Calculated properties

Crystal  Symmetry  System  Functional  Remark  Highest phonon wavenumber at q = 0 (without LO–TO splitting) [cm⁻¹]  measured
BaTiGa4  P6/mmm  -  PET-OMat-S (machine-learned potential)  without LO-TO splitting  229  -
VNbCB  R3m  -  PET-OMAD-S (machine-learned potential)  without LO-TO splitting  699  -
Bi2Se2Te  -  sheet  PBE  without LO-TO splitting  165  -
ScCuOTe  Pmm2  (001) biaxial strain, ε_∥ = +3%, ε_⊥ = 0  PBEsol  without LO-TO splitting  286  -
GeSi7  Pmm2  -  r2SCAN  without LO-TO splitting  510  -
beta-magnesium arsenide  -  -  vdW-DF-C09  without LO-TO splitting  292  -
indium monotelluride-II  -  external pressure of 2 GPa  AM05  without LO-TO splitting  99  -
MgCdPI  P3m1  (0001)-plane biaxial strain: +1%  PET-OMAD-S+D3(BJ) (machine-learned potential)  without LO-TO splitting  382  -
HfSiN2O  Cc  -  MACE-MPA-0+D3(BJ) (machine-learned potential)  without LO-TO splitting  940  -
Hg10SSe8Te  Cm  -  PET-MAD-S 1.6 (machine-learned potential)  without LO-TO splitting  230  -
1T-RhTe2  P-3m1  +2.4% biaxial strain in the (0001) plane, other dimensions held  PBEsol  without LO-TO splitting  187  -
MoSi2-type AlAu2  I4/mmm  -  EAM (force field)  without LO-TO splitting  225  -
2H-SiGe  -  +2.4% [11-20] uniaxial strain  r2SCAN  without LO-TO splitting  412  Si0.5Ge0.5 (diamond-type random alloy, Fd-3m): highest zone-centre phonon = 490 cm⁻¹ (film, 300 K, Raman scattering)
GeZrO4  P-4m2  -  TPSS  without LO-TO splitting  699  GeZrO4 (I41/a): highest zone-centre phonon = 802 cm⁻¹ (powder, Raman spectroscopy)
CuPt-ordered In2PAs  -  -0.5% [0001] uniaxial strain  r2SCAN  without LO-TO splitting  307  -
silicon nitride (Si3N4)  Fd-3m  at the lattice parameters of Ge3N4  PBEsol  without LO-TO splitting  725  unstrained Si3N4 (P63/m): highest zone-centre phonon = 1047 cm⁻¹ (Raman)
NaLiCl2  R-3m  -  PBE  without LO-TO splitting  304  -
NbTaMo2  P4/mmm  -  PBEsol  without LO-TO splitting  262  -
AlB3N4  Imm2  external pressure of 4.5 GPa  GFN1-xTB (tight binding)  without LO-TO splitting  1475  -
ZrAl8  I4/mmm  -  PET-OMat-S (machine-learned potential)  without LO-TO splitting  296  -
YAl2GaO6  R3  -  SevenNet-l3i5 (machine-learned potential)  without LO-TO splitting  687  -
Cd3Zn2S5  I4/mmm  -  PBEsol  without LO-TO splitting  290  -
Ti2N2O  Cmc2_1  -  PBE  without LO-TO splitting  848  -
ZrNb3N4  R-3m  -  PET-MAD-S 1.6 (machine-learned potential)  without LO-TO splitting  498  -